Compound, Symmetry, Case, expt., Theory, Remark, Result
CuGa2Te4, "I-42m, #121", started as I-42m, -, DFT (r2SCAN), -, elastic constant C33 50.75 GPa; elastic constant C44 23.22 GPa; energy relative to the Fmm2 structure -0.85 meV/atom; Poisson's ratio (Hill average) 0.294; longitudinal speed of sound in a polycrystal 3.172 km/s; transverse speed of sound in a polycrystal 1.713 km/s
chlorine, "Cmce, #64", at 6 GPa, Cl (Cmce) at ambient pressure: volume 29.05 Å³/atom (diffraction), HSE06+D3, -, volume 21.2 Å³ per atom
RbGeBi, "P6_3mc, #186", -, -, SevenNet-0 (machine-learned potential), -, volume 39.0 Å³ per atom
CaLaCo4Ge4, "P4/mmm, #123", -, -, rev-vdW-DF2, -, density of states within about 0.2 eV of the Fermi level 0.713 states/eV per atom
caesium hexafluorobromate, "R-3m, #166", +1.5% uniaxial strain along [0001], -, GLLB-SC, -, calculated smallest direct gap 6.155 eV
Pb2SnCdTe4, R-3m, -, -, SevenNet-0 (machine-learned potential), -, bulk modulus 40 GPa
ZrNbZn6, "Amm2, #38", -, -, vdW-DF2, doubtful: it includes the strain energy of another functional's geometry, energy relative to the P4/mmm order 0.471 meV/atom
ordered Ag2In0.5Ga0.5BS4, "C2, #5", -, -, hybrid DFT (HSE06), -, mean distance from the In site to its 4 nearest neighbours 2.464 Å
ScAgSe2, "P3m1, #156", -, -, MACE-MPA-0 (machine-learned potential), -, elastic constant C44 11.59 GPa; Poisson's ratio (Hill average) 0.368; longitudinal speed of sound in a polycrystal 3.842 km/s; transverse speed of sound in a polycrystal 1.758 km/s; elastic Debye temperature 203.2 K
C4H5N3O2, "P1, #1", -, "volume 9.69 Å³/atom (105 K, diffraction)", rVV10, -, volume 9.3 Å³ per atom
YLu2TaO7, "Cmcm, #63", -, -, hybrid DFT (HSE06), -, lattice constant a 7.353 Å; lattice constant b 10.38 Å; lattice constant c 7.409 Å; density 8.600 g/cm³; mean distance to the nearest neighbour 2.075 Å; shortest distance from Y to its first shell of neighbours 2.299 Å
WAs2, Cmc21, -, -, PET-MAD-S 1.6 (machine-learned potential), -, energy of formation -0.03 eV per atom